NbTaAs2 (Imm2, #44), +2.4% biaxial strain parallel to (001); PBEsol; average volume per atom: 18 Å³/atom
C2H6Mg (P21/c, #14); rVV10; CBM effective mass: 0.50 m_0
MoTaSi2C4 (P3m1, #156); r2SCAN; average volume per atom: 12 Å³/atom
Cs2SiF6 (Fm-3m, #225), -2% biaxial strain parallel to (111); sX-LDA; calculated energy gap: 9.4 eV
CdPbF4 (C2/m, #12), constrained to the PbCuF4 lattice; r2SCAN; CBM effective mass: 0.54 m_0
FeCaSrGeO6 (P42/mmc, #131); HSE06; net magnetic moment μ: 0.4 μ_B/atom
AlAg2H5 (P4/mmm, #123); mBEEF; ΔEf: 0.5 eV/atom
Ca2YO3 (P-3m1); HSE06; ΔEf: -2.9 eV/atom
SnGaYSi (P4/mmm, #123); PBEsol; density of states within about 0.2 eV of the Fermi energy: 0.408 states/eV per atom
Al8P7As (Fmm2, #42); MACE-MPA-0+D3(BJ) (machine-learned potential); average volume per atom: 20 Å³/atom
Bi2Se2Te (R3m, #160), +1% biaxial strain parallel to (0001); GFN1-xTB (tight binding); average volume per atom: 27 Å³/atom; vs experimental value: unstrained Bi2Se2Te (R-3m): volume 29.43 Å³/atom (diffraction)
Pt2ZrVS8 (P3m1, #156); r²SCAN+D3(BJ); density of states within about 0.4 eV of the Fermi energy: 0.269 states/eV per atom; spin polarisation near the Fermi level: 68.39 %; largest local spin magnetic moment μ_spin: 1.393 μ_B
RhCs2F5 (P4/mmm, #123); PBEsol+DMFT; calculated energy gap: 2.3 eV
cubic perovskite NbBaO3, +0.5% biaxial strain parallel to (111); HSE06; density of states within about 0.2 eV of the Fermi energy: 0.177 states/eV per atom
PbAgNi2 (P4/mmm, #123); MACE-MPA-0 (machine-learned potential); ΔEf: 0.2 eV/atom
C4H10N4O2 (P-1, #2), at 4 GPa; HSE06+BSE; binding energy of the first direct exciton: 1.527 eV; first bright exciton energy EX: 5.499 eV; n at 589 nm including e–h interaction: 1.770